DFT results

Calculations on cubic titanium(IV) oxide (space group Fm-3m) (keeping the ZrO2 lattice) with DFT-PBE yield a computed E_g of 0.94 eV. As measured, unstrained TiO2 (anatase, I41/amd) has a band gap of 3.2 eV (bulk value).
Calculations on HfZrNb3CN4 (space group Imm2) (-3% biaxial strain in the (001) plane) with DFT-PBE yield a DOS within ~0.2 eV of E_F of 0.362 states/eV per atom, a strain energy of 31.62 meV/atom and an avg. in-plane stress (+ = tension) of -15.35 GPa.
Calculations on cubic SrCaTi2O6 (space group Fm-3m) with DFT-PBE yield an average volume per atom of 12.0 Å^3/atom.
With DFT (r2SCAN), we obtain for InGaTe3 (space group P63/mmc) an E_form of -0.18 eV/atom.
With DFT-PBEsol, we obtain for tetragonal Fe2Si3 (space group P-4c2) (remark: doubtful: the gap is so narrow that the bands may be inverted) a direction-averaged hole mass m_h (harmonic mean) of 0.547 m_e.
With revPBE, we obtain for tetragonal CaFe2P2 (space group I4/mmm) a DOS within ~0.2 eV of E_F of 0.406 states/eV per atom.
Calculations on wurtzite indium monophosphide with WC yield an elastic stiffness c33 of 132.4 GPa and an elastic stiffness c44 of 26.45 GPa.
Calculations on rhombohedral Sc2InGaO6 (space group R3) (uniaxial [1-100] strain of +3%) with r²SCAN+D3(BJ) yield a CBM effective mass of 0.44 m_e.
Calculations on monoclinic SnSiO4 (space group P21) (under biaxial strain of +1.6% in the (100) plane) with rigid-ion Morse (force field) yield an average volume per atom of 19.4 Å^3/atom.
With rev-vdW-DF2, we obtain for Ge2Y2O5 (space group P-3m1) an E_form of -2.33 eV/atom.
Calculations on rhombohedral SrSiSb (space group R3) (pressure: 0.5 GPa) with PET-MAD-S 1.6 (machine-learned potential) yield an average volume per atom of 29.6 Å^3/atom.
With PET-OMAD-S+D3(BJ) (machine-learned potential), we obtain for monoclinic YGa2AlN4 (space group Pm) (remark: without LO-TO splitting) a highest phonon wavenumber at q = 0 (without LO–TO splitting) of 736 cm⁻¹.
Calculations on cubic Y4Sb2Te3 (space group P-43m) with DFT-PBE yield an E_form of -0.77 eV/atom.
With DFT (r2SCAN), we obtain for RbWAs2F (space group P4/mmm) (remark: doubtful) a length of lattice vector c of 4.474 Å.
With PET-MAD-S 1.6 (machine-learned potential), we obtain for tetragonal Ba2TiSnO6 (space group P4/mmm) (uniaxial [001] strain of -1.2%) an average volume per atom of 13.4 Å^3/atom.
With DFT-PBEsol, we obtain for tetragonal AgIn3 (space group I4/mmm) a DOS within ~0.2 eV of E_F of 0.427 states/eV per atom and a Fermi-surface average of v_F of 12.53 10⁵ m/s.
Calculations on trigonal AlBN2 (space group P3m1) (pressure: 16 GPa) with PBE0@PBE yield a computed minimum vertical band gap of 7.690 eV.
With LDA+U, we obtain for a sheet of ZnSnBr6 (remark: doubtful) a CBM effective mass of 1.24 m_e.
Calculations on CoAl (space group P213) (+3.6% shear strain between [110] and [001]) with DFT-PBEsol yield a DOS within ~0.2 eV of E_F of 0.781 states/eV per atom, a strain energy of 4.123 meV/atom and a τ of 3.069 GPa.
With PBE0@PBE, we obtain for cubic magnesium monoxide (space group Fm-3m) (under uniaxial strain of -2.4% in the [111] direction, other dimensions fixed) a computed E_g of 7.72 eV. Measurements on unstrained MgO (Fm-3m) find a band gap of 7.8 eV.
Calculations on HgSn4S2Te3 (space group I4mm) (at 1 GPa) with hybrid DFT (HSE06) yield a computed E_g of 0.00 eV.
With DFT-PBEsol, we obtain for rhombohedral GaAlO3 (space group R3c) (uniaxial [1-100] strain of -0.5%) a unit-cell parameter a of 4.871 Å, a length of lattice vector c of 13.21 Å, a D_calc of 5.292 g/cm3, a mean NN distance of 1.882 Å, a minimum distance from O to its nearest neighbors of 1.873 Å and a largest O–ligand distance in the first coordination shell of 2.093 Å.
Calculations on LiBaScTeO6 (space group F-43m) with DFT-PBE yield an average volume per atom of 12.4 Å^3/atom.
With DFT-PBEsol, we obtain for fluorite-type SnO2 (space group Fm-3m) an average volume per atom of 10.9 Å^3/atom. Measurements on SnO2 (P42/mnm) find a volume of 11.91 Å³/atom (diffraction).
With DFT (r2SCAN), we obtain for zinc blende boron monophosphide (space group F-43m) a polycrystalline Poisson's ratio ν (Hill average) of 0.117, a Vickers hardness predicted by an empirical model of 26.48 GPa, a longitudinal sound velocity v_l (polycrystalline) of 11.64 km/s, an aggregate shear-wave velocity V_S of 7.670 km/s and a Debye temperature from elastic constants of 1103 K. Experimentally, it has a Poisson's ratio of 0.19, a microindentation hardness of 37 GPa (sphalerite, low-temperature form) and a Debye temperature of 985 K.
Calculations on monoclinic Li6Fe5NiO12 (space group C2/m) with PBE+U yield an average volume per atom of 9.4 Å^3/atom.
With rev-vdW-DF2, we obtain for tetragonal CuInSi (space group I4mm) a computed E_g of 0.00 eV.
Calculations on cubic PbSnS2 (space group Fd-3m) with MACE-MPA-0 (machine-learned potential) yield an E_form of -0.47 eV/atom.
With DFT-PBEsol, we obtain for trigonal ScInGa2O6 (space group P-3m1) a computed minimum vertical band gap of 2.303 eV.
With DFT (r2SCAN), we obtain for tetragonal Pb2Rh (space group I4/mcm) a DOS within ~0.2 eV of E_F of 0.505 states/eV per atom.
Calculations on trigonal MgB2F8 (space group P-3m1) with PBE+D3(BJ) yield a Voigt–Reuss–Hill shear modulus of 19.39 GPa, a Hill-averaged Young's modulus of 46.45 GPa, an elastic stiffness c11 of 85.54 GPa, an elastic stiffness c12 of 25.91 GPa and an elastic stiffness c13 of 12.93 GPa.
With PET-OMat-S (machine-learned potential), we obtain for Mo3IrO8 (space group R-3) (-1.6% biaxial strain in the (0001) plane) a strain energy of 7.696 meV/atom and an avg. in-plane stress (+ = tension) of -7.614 GPa.